Within SevenNet-0 (machine-learned potential), TiSr2N2F2 (I4/mmm, tetragonal) is found to have a shear modulus (Hill average) of 40.73 GPa, a Young's modulus (Hill average) of 105.7 GPa, an elastic constant C11 of 210.2 GPa, an elastic constant C12 of 61.38 GPa, an elastic constant C13 of 47.86 GPa and an elastic constant C33 of 100.8 GPa. Within SevenNet-l3i5 (machine-learned potential), W2GeSiO8 (Imm2, orthorhombic) is found to have a shear modulus (Hill average) of 73.38 GPa, a Young's modulus (Hill average) of 198.4 GPa, a Poisson's ratio (Hill average) of 0.352, a longitudinal speed of sound in a polycrystal of 6.440 km/s, a transverse speed of sound in a polycrystal of 3.079 km/s and an elastic Debye temperature of 468.4 K. Within PET-OMat-S (machine-learned potential), Al2Cu3Ag3 (Pmm2, orthorhombic) is found to have a shear modulus (Hill average) of 28.22 GPa and a Young's modulus (Hill average) of 77.95 GPa. Within DFT-PBEsol, GeZrO4 (Pc, monoclinic) is found to have a shear modulus (Hill average) of 86.82 GPa, a Young's modulus (Hill average) of 228.4 GPa, a Poisson's ratio (Hill average) of 0.315, a longitudinal speed of sound in a polycrystal of 7.336 km/s and a transverse speed of sound in a polycrystal of 3.809 km/s. HgNa2SiO4 (C2221, orthorhombic) was studied in MACE-MPA-0 (machine-learned potential), where its shear modulus (Hill average) equals 19.88 GPa, its Young's modulus (Hill average) equals 53.95 GPa, its Poisson's ratio (Hill average) equals 0.357, its longitudinal speed of sound in a polycrystal equals 4.380 km/s, its transverse speed of sound in a polycrystal equals 2.067 km/s and its elastic Debye temperature equals 280.1 K. Within MACE-MPA-0 (machine-learned potential), Hg5S3Se2 (R3m, rhombohedral) is found to have a shear modulus (Hill average) of 13.64 GPa, a Young's modulus (Hill average) of 37.07 GPa, an elastic constant C11 of 62.64 GPa, an elastic constant C12 of 37.19 GPa, an elastic constant C13 of 29.51 GPa and an elastic constant C33 of 75.50 GPa. MnCuV2O7 (C2) was studied in SevenNet-l3i5 (machine-learned potential), where its shear modulus (Hill average) equals 23.09 GPa and its Young's modulus (Hill average) equals 60.08 GPa. As measured, HgSe (F-43m) has a shear modulus of 14.8 GPa (isotropic average of measured elastic constants) and a Poisson's ratio of 0.361 (isotropic average of measured elastic constants). Within PET-OMat-S (machine-learned potential), rocksalt mercury selenide is found to have a shear modulus (Hill average) of 20.71 GPa, a Young's modulus (Hill average) of 55.02 GPa, an elastic constant C11 of 84.38 GPa, an elastic constant C12 of 37.85 GPa, an elastic constant C44 of 19.17 GPa and a Poisson's ratio (Hill average) of 0.328. Within DFT-PBEsol, Sn2Si5Ge7 (Imm2) (Imm2 order with 29% unlike pairs) is found to have a shear modulus (Hill average) of 46.25 GPa, a Young's modulus (Hill average) of 113.8 GPa, a Poisson's ratio (Hill average) of 0.230, a Vickers hardness (empirical estimate) of 6.984 GPa, a longitudinal speed of sound in a polycrystal of 5.381 km/s and a transverse speed of sound in a polycrystal of 3.187 km/s. Within SevenNet-l3i5 (machine-learned potential), Li2NaF3 (Immm, orthorhombic) is found to have a shear modulus (Hill average) of 32.47 GPa and a Young's modulus (Hill average) of 81.21 GPa. L10 FeNi was studied in PET-OMat-S (machine-learned potential), where its shear modulus (Hill average) equals 85.11 GPa, its Young's modulus (Hill average) equals 219.1 GPa, its elastic constant C11 equals 327.0 GPa, its elastic constant C12 equals 28.86 GPa, its elastic constant C13 equals 140.7 GPa and its elastic constant C33 equals 283.4 GPa. CoIrAl5 (Cm) was studied in MACE-MPA-0 (machine-learned potential), where its shear modulus (Hill average) equals 44.04 GPa, its Young's modulus (Hill average) equals 117.6 GPa, its Poisson's ratio (Hill average) equals 0.335, its longitudinal speed of sound in a polycrystal equals 5.254 km/s, its transverse speed of sound in a polycrystal equals 2.617 km/s and its elastic Debye temperature equals 360.7 K. WZrC2 (P-6m2, hexagonal) was studied in SevenNet-0 (machine-learned potential), where its shear modulus (Hill average) equals 94.93 GPa, its Young's modulus (Hill average) equals 253.8 GPa, its elastic constant C11 equals 343.9 GPa, its elastic constant C12 equals 168.4 GPa, its elastic constant C13 equals 196.6 GPa and its elastic constant C33 equals 607.4 GPa. Within DFT-PBEsol, LaY2LuO6 (Pm) is found to have a shear modulus (Hill average) of 43.08 GPa and a Young's modulus (Hill average) of 117.3 GPa. As measured, Ti0.75Nb0.25C (alloy, Fm-3m) has a Young's modulus of 497 GPa (nanoindentation). Within MACE-MPA-0 (machine-learned potential), Ti3NbC4 (R-3m, rhombohedral) is found to have a shear modulus (Hill average) of 196.9 GPa, a Young's modulus (Hill average) of 478.6 GPa, an elastic constant C11 of 530.5 GPa, an elastic constant C12 of 143.6 GPa, an elastic constant C13 of 166.6 GPa and an elastic constant C33 of 510.3 GPa. LiAg2 (P-62m) was studied in MACE-MPA-0 (machine-learned potential), where its shear modulus (Hill average) equals 22.47 GPa, its Young's modulus (Hill average) equals 58.70 GPa, its elastic constant C11 equals 76.15 GPa, its elastic constant C12 equals 29.01 GPa, its elastic constant C13 equals 34.84 GPa and its elastic constant C33 equals 115.9 GPa. In the lab, HfC (Fm-3m) shows a shear modulus of 179 GPa (ceramic, 298 K, self-bonded sintered compact) and a Young's modulus of 464 GPa. In the lab, HfC (NaCl type, Fm-3m) shows a Poisson's ratio of 0.166 (298 K, sample density 11.94 g/cm3, not fully dense). hafnium carbide (P63/mmc, hexagonal) (relaxed from the NiAs structure type) was studied in PET-MAD-S 1.6 (machine-learned potential), where its shear modulus (Hill average) equals 115.4 GPa, its Young's modulus (Hill average) equals 289.6 GPa, its energy relative to the rocksalt structure equals 552.5 meV/atom, its Poisson's ratio (Hill average) equals 0.255, its longitudinal speed of sound in a polycrystal equals 5.417 km/s and its transverse speed of sound in a polycrystal equals 3.107 km/s. Experimentally, HfN (Fm-3m) has a shear modulus of 141 GPa (isotropic average), a Young's modulus of 464 GPa (NaCl type), a C11 of 679 GPa (295 K, neutron scattering), a C12 of 119 GPa (rock salt), a C44 of 150 GPa (295 K, neutron scattering) and a Poisson's ratio of 0.28 (sound velocity). rocksalt hafnium nitride was studied in MACE-MPA-0 (machine-learned potential), where its shear modulus (Hill average) equals 128.6 GPa, its Young's modulus (Hill average) equals 335.1 GPa, its elastic constant C11 equals 505.9 GPa, its elastic constant C12 equals 172.2 GPa, its elastic constant C44 equals 108.0 GPa and its Poisson's ratio (Hill average) equals 0.303. Within SevenNet-l3i5 (machine-learned potential), SnCu2SiO4 (P-3m1, trigonal) is found to have a shear modulus (Hill average) of 30.49 GPa, a Young's modulus (Hill average) of 85.42 GPa, an elastic constant C11 of 151.3 GPa, an elastic constant C12 of 98.72 GPa, an elastic constant C13 of 156.2 GPa and an elastic constant C33 of 377.8 GPa. Within SevenNet-l3i5 (machine-learned potential), AlInCu2O4 (P-31m, trigonal) is found to have a shear modulus (Hill average) of 53.31 GPa, a Young's modulus (Hill average) of 143.1 GPa, a highest zone-centre vibration of the computed cell of 734.0 cm⁻¹ and an energy relative to the P-3m1 order of -48.51 meV/atom. PtNiFe6 (P4/mmm, tetragonal) was studied in PET-OMat-S (machine-learned potential) (remark: doubtful: it relaxed to a cell whose proportions differ from the given one's by over 8%), where its shear modulus (Hill average) equals 49.10 GPa, its Young's modulus (Hill average) equals 131.4 GPa, its elastic constant C11 equals 187.9 GPa, its elastic constant C12 equals 84.98 GPa, its elastic constant C13 equals 129.1 GPa and its elastic constant C33 equals 159.5 GPa. Within rigid-ion Morse (force field), α-lithium aluminate is found to have a shear modulus (Hill average) of 106.5 GPa, a Young's modulus (Hill average) of 268.6 GPa, an elastic constant C11 of 425.2 GPa, an elastic constant C12 of 146.6 GPa, an elastic constant C13 of 81.37 GPa and an elastic constant C33 of 273.9 GPa. Within PET-OMat-S (machine-learned potential), Zn2MgNi (P4/mmm, tetragonal) is found to have a shear modulus (Hill average) of 31.83 GPa, a Young's modulus (Hill average) of 84.69 GPa, an elastic constant C11 of 100.8 GPa, an elastic constant C12 of 89.87 GPa, an elastic constant C13 of 71.65 GPa and an elastic constant C33 of 90.61 GPa. Within PET-OMAD-S (machine-learned potential), Ca3PbSe (Pm-3m) (at 1 GPa) is found to have a shear modulus (Hill average) of 23.69 GPa, a Young's modulus (Hill average) of 58.93 GPa, an elastic constant C11 of 97.00 GPa, an elastic constant C12 of 9.00 GPa, an elastic constant C44 of 15.24 GPa and a Poisson's ratio (Hill average) of 0.244.